Computed values

Within r²SCAN, AgNbO3 in C2/m, monoclinic is found to have a magnetic moment of 0.00 μB per atom.
Au2(O2)F6 in C2 was studied in r²SCAN+rVV10, where its calculated least direct gap equals 0.98 eV.
ThFe2SnC in Cmcm, orthorhombic (double counting: fixed, bands: pbesol, kelvin: 600) was studied in PBEsol+DMFT at 600 K with a fixed double counting, paramagnetic, where its paramagnet's gap by DMFT equals 0.0 eV, its mass enhancement by DMFT equals 2.20, its electronic heat capacity coefficient γ by DMFT, per formula unit equals 29.1 mJ/(mol K²), its paramagnet's largest lasting local moment along one axis by DMFT equals 0.90 μB and its largest instantaneous local moment along one axis by DMFT equals 1.99 μB.
Within HSE06, NaCa3RuO6 in R-3c, rhombohedral is found to have a calculated band gap of 2.83 eV.
CoTiW2S6 in Cmcm, orthorhombic was studied in r²SCAN+rVV10, where its formation energy equals -0.98 eV per atom.
LaMgNiN3 in P21/m was studied in r²SCAN, where its calculated band gap equals 0.24 eV.
Within r²SCAN+rVV10, Li2AuSb in F-43m, cubic is found to have a magnetic moment of 0.00 μB per atom.
Pt3Cr3Te4 in Cmmm, orthorhombic was studied in r²SCAN, where its volume equals 23.6 Å³ per atom.
Within r²SCAN+U, TiSi2O5 in C2/m, monoclinic is found to have a density of 2.51 g/cm³ and an energy above competing phases of 139 meV/atom.
Within r²SCAN, Ba2RuO6 in C2/m is found to have a largest atomic moment of 1.17 μB, a magnetisation of 0.26 T, a size of the spin polarisation at Fermi level of 57 % and a lead of parallel spins over the best other order of 9 meV per magnetic atom.
Within r²SCAN, SrMo2SnAs6 in P-1, triclinic is found to have a formation energy of -0.39 eV per atom.
Within r²SCAN+rVV10, LiCrTaS3 in Cm, monoclinic is found to have a formation energy of -1.20 eV per atom.
Within r²SCAN+U, Reuss's bound at 300 K, LuCuO3 in Pnma, orthorhombic is found to have a Reuss bulk modulus at 300 K by r2SCAN+U of 136.6 GPa.
La3NbS5 in C2/m, monoclinic was studied in r²SCAN+rVV10, where its density equals 5.19 g/cm³, its energy above competing phases equals 57 meV/atom, its cohesive energy equals 6.07 eV/atom and its states at Fermi level equals 0.16 per eV per atom.
Sr2FeGaAsO3 in P4/nmm, tetragonal (double counting: following, bands: r2scan, kelvin: 600) was studied in r²SCAN+DMFT at 600 K, paramagnetic, where its paramagnet's gap by DMFT equals 0.0 eV, its paramagnet's largest lasting local moment along one axis by DMFT equals 0.53 μB and its largest instantaneous local moment along one axis by DMFT equals 1.90 μB.
Within r²SCAN, PtThO in P4/nmm is found to have a magnetic moment of 0.00 μB per atom.
AcVGe3 in P6_3/mmc, hexagonal was studied in GGA-PBEsol, where its magnetic moment equals 0.00 μB per atom.
CaSc2Ni in Pmc2_1, orthorhombic was studied in r²SCAN, where its density equals 3.14 g/cm³, its energy above competing phases equals 70 meV/atom, its cohesive energy equals 3.88 eV/atom and its states at Fermi level equals 0.81 per eV per atom.
Within r²SCAN, NaMnSe2 in Fd-3m, cubic is found to have a formation energy of -0.98 eV per atom.
Within r²SCAN+rVV10, the (101) surface of defect chalcopyrite ZnGa2Se4 in I-4 is found to have a surface energy of 0.62 J/m².
LaTi15O24 in R-3 was studied in r²SCAN+U (remark: the magnetic order is undecided), where its magnetic moment equals 0.38 μB per atom.
Within r²SCAN, AuIn3As2Te2 in P-42m, tetragonal is found to have a bulk modulus of 30 GPa.
NaWSi2 in P4/nmm was studied in r²SCAN, where its volume equals 18.1 Å³ per atom.
Within r²SCAN+rVV10, Ti2VSiP5 in P2_1/c, monoclinic is found to have a magnetic moment of 0.00 μB per atom.
Within r²SCAN, MoO2 in Pnma, orthorhombic (without spin polarization) is found to have a volume of 11.3 Å³ per atom. Experimentally, MoO2 (P21/c) has a volume of 10.96 Å³/atom (diffraction).
Within r²SCAN+rVV10, ZnNiSb2S5 in Cm, monoclinic is found to have a density of 4.42 g/cm³, an energy above competing phases of 119 meV/atom and a cohesive energy of 3.45 eV/atom.
The (10-12) surface of CoNiGe in P63/mmc was studied in r²SCAN, where its surface energy equals 1.53 J/m².
Sr2NiRhO6 in I4/m, tetragonal was studied in r²SCAN+U, where its largest atomic moment equals 1.66 μB, its magnetisation equals 0.00 T and its lead of parallel spins over the best other order equals -18.5 meV per magnetic atom.
Within r²SCAN, TiMo3 in Fm-3m is found to have a magnetic moment of 0.00 μB per atom.
LiMnTiO4 in P3_121, trigonal (element: Li) was studied in r²SCAN+U, where its mean binding energy of the Li equals 3.98 eV, its mean voltage for removing all the Li equals 3.98 V, its swelling with the Li, against the emptied crystal equals 6.8 %, its energy above rivals with all the Li removed equals 158 meV per atom and its largest strain on taking out all its Li equals 2.6 %.
ScZrAsTe3 in Pmmm, orthorhombic was studied in r²SCAN, where its shear modulus equals 36 GPa and its Young's modulus equals 90 GPa.
Within r²SCAN+U, MnAlZrO5 in P21/c is found to have a calculated least direct gap of 1.95 eV.